First-principles data

Cr(OH)F (No. 19) by r2SCAN+U => hole mass (along c) 8.0 m_e, hole mass (along b) 12 m_e, hole mass (along a) 17 m_e
Y4As3Se (No. 139) by r2SCAN meta-GGA => permittivity at 633 nm (ε1) 8.2, permittivity at 633 nm (ε2) 5.1
hexagonal GaTe (No. 194) by GW (G0W0 from r2SCAN) => computed least direct gap 1.73 eV, quasiparticle weight at valence top 0.78, quasiparticle weight at conduction bottom 0.79, computed band gap with spin-orbit coupling 1.06 eV, computed least direct gap with spin-orbit coupling 1.64 eV [experimental value: GaTe (P63/mmc): smallest direct gap = 1.45 eV (film, optical transmission)]
TlCaLaBr6 (P-31c) by r2SCAN+rVV10 shifted to the HSE06 gap => refractive index at 589 nm (across c) 1.87, refractive index at 589 nm (along c) 1.85
SbSiSe3 (No. 148) by GW (G0W0 from r2SCAN) => computed band gap 1.18 eV
Ag8Sb5As3S16 (No. 1) by r2SCAN shifted to the HSE06 gap => refractive index at long wavelengths 3.07, electronic permittivity 9.43, refractive index at 589 nm 3.62, birefringence at long wavelengths 0.255, birefringence at 589 nm 0.371, onset of direct absorption at 1 per μm 1.92 eV
SrRh2InSn (No. 129) by r2SCAN meta-GGA => width of hyperbolic range 0.00 eV, mean interband ε2 from 800 to 2500 nm 40
La2PtSi (No. 11) by r2SCAN meta-GGA => formation energy -1.00 eV per atom